Calculated properties

KLaNb₂O₆ (potassium lanthanum niobium oxide) [P4/mmm, tetragonal] | PBE | volume 13 Å³/atom
Ti₂CdSi (titanium cadmium silicide) [Imma, orthorhombic] | r2SCAN | density of states within about 0.4 eV of the Fermi level 0.765 states/eV per atom | energy relative to the Pmmm order 3.206 meV/atom
In₂GaAlS₆ (indium gallium aluminum sulfide) [R3, rhombohedral] | SevenNet-l3i5 (machine-learned potential) | volume 20 Å³/atom
CsPt₂S₃ (cesium platinum sulfide) [R3̄m, rhombohedral] | r2SCAN | mean electron mass 0.53 m_e
ZnSc₂PbO₆ (zinc scandium lead oxide) [P6̄m2, hexagonal] | r2SCAN | energy of formation -2.3 eV/atom
ScVAs₂ (scandium vanadium arsenide) [R3̄m, rhombohedral], +1.6% biaxial strain in the (0001) plane | PET-OMat-S (machine-learned potential) | volume 18 Å³/atom
tetragonal BiOCl [P4/nmm, tetragonal] | PBEsol | density 7.815 g/cm³ | mean distance to the nearest neighbour 2.558 Å | lattice constant a 3.880 Å | lattice constant c 7.352 Å | mean distance from the Bi site to its 4 nearest neighbours 2.315 Å; vs observed: density = 7.5 g/cm³ (bismoclite), a = 3.891, c = 7.369 Å (tetragonal)
intermetallic MnFeCo₄Ni₂ [P3m1, trigonal], -1% biaxial strain in the (0001) plane | PET-OMat-S (machine-learned potential) | energy relative to the unstrained cell 2.734 meV/atom | mean in-plane stress, positive in tension -3.990 GPa
SrFeSnBi [I4/mmm] | MACE-MPA-0 (machine-learned potential) | volume 27 Å³/atom
Li₄GeO₄ [Cmcm, orthorhombic] | PBEsol | lattice constant a 7.782 Å | lattice constant b 7.328 Å | lattice constant c 6.045 Å | density 3.167 g/cm³ | mean distance to the nearest neighbour 1.845 Å; vs observed: a = 7.76, b = 7.36, c = 6.05 Å (diffraction, on the paper's own axes)
CrI₂ (chromium iodide) [P2₁, monoclinic] | r2SCAN+D3(BJ) | largest spin moment on one atom 3.811 μB; vs observed: CrI2 (Cmc21): ordered moment = 2.95 μB (for Cr, 8 K, time-of-flight neutron powder diffraction)
trigonal SbI₃, +2% biaxial strain in the (0001) plane | PBE+D3 | energy relative to the unstrained cell 3.353 meV/atom | mean in-plane stress, positive in tension 0.641 GPa
HfTiV₂O₈ (hafnium titanium vanadium oxide) [Cm, monoclinic], +1.2% biaxial strain in the (010) plane | PBEsol | density of states within about 0.4 eV of the Fermi level 0.245 states/eV per atom | spin polarisation near the Fermi level 91.27 % | largest spin moment on one atom 0.790 μB | energy relative to the unstrained cell 2.905 meV/atom | mean in-plane stress, positive in tension 3.337 GPa
HfTaSe₄ (hafnium tantalum selenide), atomically thin sheet, -1.5% biaxial strain in its plane | PET-OMat-S (machine-learned potential) (remark: without LO-TO splitting) | top optical phonon 244 cm-1
Hg₆ZnSeTe₆ [R3m, rhombohedral], -1% uniaxial strain along [0001] | PBEsol | mean transverse strain 0.304 %
InGaAsSb [Pm, monoclinic], +4.5% shear strain between [100] and [010] | PBE | energy relative to the unstrained cell 4.885 meV/atom | shear stress 1.190 GPa
PtSe₂ (platinum selenide), atomically thin sheet | PBE+SOC | computed smallest direct gap 1.376 eV
Cd₃HgTe₄ (cadmium mercury telluride) [Cm, monoclinic] | PBEsol | computed band gap 0.2 eV; vs observed: Cd0.75Hg0.25Te (alloy, F-43m): optical gap = 1.15 eV (film, electrodeposited as x = 0.72, annealed at 300 C with Hg loss, optical absorption)
PbPTe3 [P21/c] | r2SCANh | computed band gap 1.1 eV
sodalite-type Ca₄Al₆O₁₂S [I4̄3m, cubic] | SevenNet-l3i5+D3(BJ) (machine-learned potential) | shear modulus (Hill average) 29.37 GPa | Young's modulus (Hill average) 79.64 GPa | elastic constant C11 121.4 GPa | elastic constant C12 77.40 GPa | elastic constant C44 35.66 GPa | Poisson's ratio (Hill average) 0.356
HfZrN₂ (hafnium zirconium nitride) [P3̄m1, trigonal], on the lattice of HfMoN2 | SCAN | density of states within about 0.2 eV of the Fermi level 0.416 states/eV per atom | mean Fermi velocity 4.675 10⁵ m/s
NbN (niobium nitride) [P6₃mc, hexagonal] | r2SCAN+rVV10 | density of states within about 0.2 eV of the Fermi level 0.260 states/eV per atom | mean Fermi velocity 3.472 10⁵ m/s
InGaN₂ (indium gallium nitride) [P4̄m2, tetragonal], -1% biaxial strain in the (001) plane | PBEsol | volume 13 Å³/atom
Mg₂CdZnO₄ (magnesium cadmium zinc oxide) [P3m1, trigonal], P3m1 order with 30% unlike pairs | MACE-MPA-0 (machine-learned potential) | energy of formation -2.0 eV/atom
intermetallic PtFe [R3̄m, rhombohedral], +3% shear strain between [0001] and [1-100] | PBE | computed band gap 0.0 eV; vs observed: unstrained PtFe (P4/mmm): band gap = 0 eV (metallic, no gap)
rock-salt NaF | PBE | energy of formation -2.7 eV/atom; vs observed: formation enthalpy = -575.4 kJ/mol (298 K, NIST-JANAF thermochemical tables)
B3 AlP, +1.2% uniaxial strain along [110] | r2SCAN | hole mass (harmonic mean over directions) 0.363 m_e | energy relative to the unstrained cell 1.233 meV/atom | uniaxial stress, positive in tension 1.596 GPa
NaGe2 [P-3m1] | PBE | elastic constant C13 14.34 GPa | elastic constant C33 32.24 GPa | elastic constant C44 7.98 GPa | Poisson's ratio (Hill average) 0.287 | longitudinal speed of sound in a polycrystal 3.654 km/s | transverse speed of sound in a polycrystal 1.997 km/s
Ti₅C₂N₃ [R3̄m, rhombohedral], -1% biaxial strain in the (0001) plane | LDA | volume 9 Å³/atom
beta-cristobalite SiO2 [I-42d], +0.5% biaxial strain in the (001) plane | PBE (remark: without LO-TO splitting) | top optical phonon 1105 cm-1; vs observed: unstrained SiO2 (rutile (stishovite), P42/mnm): highest zone-centre phonon = 967 cm⁻¹ (Raman scattering)
Al3P2As [P3m1] | PBE+D3 (remark: without LO-TO splitting) | top optical phonon 438 cm-1
Sn₃SiC₄ [P4̄3m, cubic], +2.4% biaxial strain in the (001) plane, other dimensions held | optB86b-vdW | computed smallest direct gap 1.335 eV